* Ga5PAs2Sb2 (Imm2), on the lattice of In5PAs2Sb2: PBEsol (remark: without LO-TO splitting) highest zone-center phonon 251 cm-1
* cubic iron monogermanide (FeGe) (Pm-3m): r2SCAN volume 12 Å³/atom [expt.: FeGe (P213): volume = 12.89 Å³/atom (diffraction)]
* tetragonal Hf2TaIr (P4/mmm), cell parameters taken from Hf2TaNi: r2SCAN computed band gap 0.0 eV
* monoclinic ordered Sc0.5In0.25Al0.25N (P2/m): PBEsol computed band gap 1.4 eV